Calculated properties

## CdCr2O8Sr (space group I-4m2)
DFT-r2SCAN results
calculated VBM–CBM gap: 2.66 eV

## Cs3Bi2Cl9 (space group P321), (0001) surface, 9.4 Å film
DFT-HSE06 results
calculated minimum vertical band gap: 4.127 eV
observed: bulk Cs3Bi2Cl9 (Pnma): smallest direct gap = 4.42 eV (295 K, continuum onset)

## GeN3Sr3 (space group R-3)
DFT-PBEsol results
remark: doubtful: the gap is so narrow that the bands may be inverted
average electron effective mass: 1.01 m0

## Ba3OsP6Rh3Ru2 (space group F222)
PET-MAD-S 1.6 (machine-learned potential) results
transverse acoustic velocity vT in polycrystalline form: 2.532 km/s
elastic Debye temperature θD: 308.8 K

## Au3C6KN6Ni (space group P312), neutral N-on-C antisite (NC), 34-atom simulation cell, with respect to the elemental phases
DFT-HSE06 results
remark: doubtful: it includes the strain energy of another functional's geometry
defect formation energy: 1.07 eV

## InPd (space group Pm-3m), Mn replacing Pd (MnPd), 1/16 substitution
PBEsol+DMFT results
max. long-lived d moment (PM state): 3.508 μB
largest unscreened (instantaneous) d-shell local moment: 3.637 μB

## CrF8Sc2 (space group C2/m), (110) face, d_slab = 10.2 Å
DFT-PBEsol results
total magnetic moment per atom: 0.36 μB per atom

## Sr3CoRuO6 (space group R-3c), Ta substituting for Ru, 1 in 4
DFT-r2SCAN results
ΔE_sub: -6.29 eV

## ZrPdSi (space group Pnma), Bi substituting for Zr, 1 in 8
vdW-DF-cx results
remark: doubtful: it includes the strain energy of another functional's geometry
ΔE_sub: 3.90 eV

## Zr2BN (space group Cmcm), (001) surface, 4.8 Å film
r2SCAN+SOC results
calculated VBM–CBM gap: 0.00 eV

## K2PbSeTe (space group P-1)
DFT-HSE06 results
cell length a: 9.460 Å
b lattice parameter: 4.577 Å
length of lattice vector c: 9.918 Å

## F6TaTl (space group Fm-3m), (001) face, d_slab = 9.4 Å
DFT-HSE06 results
electron affinity: 2.39 eV

## BaSrBi4O8 (space group Cm)
EV93 results
remark: doubtful
harmonic average of the effective mass of holes over crystal directions: 1.581 m0

## Nb12TaVZr2 (space group Imm2)
DFT-PBEsol results
longitudinal sound speed in the polycrystalline material: 4.809 km/s
transverse acoustic velocity vT in polycrystalline form: 1.835 km/s
elastic Debye temperature θD: 237.7 K

## CdSe2Zn (space group C2), neutral vacant Zn site (VZn) (site 1 of 3), periodic cell with 36 atoms
r2SCAN+D3(BJ)-ATM results
remark: doubtful: the moment doesn't fit the electron count, so bands are partly filled on this k-mesh
total spin moment per cell: 1.087 μB
maximum site-projected spin moment: 0.187 μB

## Fe3Si (space group Fm-3m), Mn substituting for Si, 1 in 8
PBEsol+DMFT results
max. long-lived d moment (PM state): 2.510 μB
largest unscreened (instantaneous) d-shell local moment: 2.953 μB

## Al4Ti2Y (space group I4/mmm)
DFT-PBEsol results
cell volume per atom: 18.0 Å³/atom

## EuRbS2 (space group R-3m), As replacing S (AsS), 1/14 substitution
HISS results
total spin moment per cell: 41 μB
maximum site-projected spin moment: 6.095 μB

## Ba2Bi5Ga (space group I4mm), Al replacing Ga (AlGa), 1/4 substitution
optB88-vdW results
remark: doubtful
density of states N(E) averaged over approximately EF ± 0.4 eV: 0.518 states/eV per atom

## RuSn4Zn (space group I4/mcm), neutral vacant Zn site (VZn), 24-atom simulation cell, with respect to the elemental phases
DFT-r2SCAN results
remark: doubtful
defect formation energy: -0.08 eV

## BiCaCu (space group P4/nmm)
SevenNet-l3i5 (machine-learned potential) results
enthalpy of formation: -0.49 eV/atom

## Bi2Cd (space group I4122), Ag replacing Cd (AgCd), 1/8 substitution
DFT-PBEsol results
ΔE_sub: 0.55 eV

## Mo6V (space group R-3m), (0001) face, d_slab = 6.3 Å
r2SCAN+SOC results
calculated VBM–CBM gap: 0.00 eV

## MgZn2HgSTe3 (space group Pm)
MACE-MPA-0 (machine-learned potential) results
cell volume per atom: 30.2 Å³/atom